First-principles data

## Ag2SbInSe4 [Ama2]
PBEsol results
volume: 28.5 Å³ per atom

## PtSbS [P2_13, cubic]
HSE06 results
volume: 19.9 Å³ per atom

## BaMgSeSO8 [R3, rhombohedral], pressurized to 5 GPa
CHGNet 0.3.0 (machine-learned potential) results
volume: 12.8 Å³ per atom

## Se [Pm-3m], at 1.5 GPa
r2SCAN results
volume: 21.9 Å³ per atom
experimental value: Se (P21/c) at ambient pressure: volume 29.81 Å³/atom (299 K, diffraction)

## MoF6 [P-31m, trigonal], pressurized to 2 GPa
rev-vdW-DF2 results
remark: doubtful: two programs disagree under rev-vdW-DF2
volume: 13.0 Å³ per atom
experimental value: MoF6 (Pnma) at ambient pressure: volume 14.84 Å³/atom (diffraction)

## GaAl2N3 [Amm2, orthorhombic]
r2SCAN results
volume: 10.2 Å³ per atom

## LiYbCu2P2 [P-3m1, trigonal]
BEEF-vdW results
volume: 14.9 Å³ per atom

## LaAgTiO4 [P4/nmm], at 3 GPa
PET-OMAD-S (machine-learned potential) results
volume: 12.9 Å³ per atom
experimental value: LaAgTiO4 (P4/nmm) at ambient pressure: volume 13.31 Å³/atom (diffraction)

## NpAsS [P4/nmm]
OFR2 results
volume: 20.2 Å³ per atom

## Ti3Nb4N7 [R-3m, rhombohedral]
r2SCAN results
volume: 10.2 Å³ per atom

## Ag8In3Sn [R3m, rhombohedral], [0001] axis strained uniaxially by +2%
PBEsol results
volume: 19.6 Å³ per atom

## Mo2VReTe8 [Imm2, orthorhombic], -2% biaxial strain parallel to (010)
r²SCAN+rVV10 results
volume: 24.8 Å³ per atom

## Os4Pd5 [I4/mmm, tetragonal]
r2SCAN results
volume: 14.5 Å³ per atom

## ZrCo6Pt4Si2 [P-6m2, hexagonal]
PET-OMat-S (machine-learned potential) results
volume: 13.5 Å³ per atom

## Mg4Zn4S7Se [P3m1]
MACE-MPA-0 (machine-learned potential) results
volume: 22.2 Å³ per atom

## CTe2 [Cmce, orthorhombic]
rVV10 results
volume: 33.1 Å³ per atom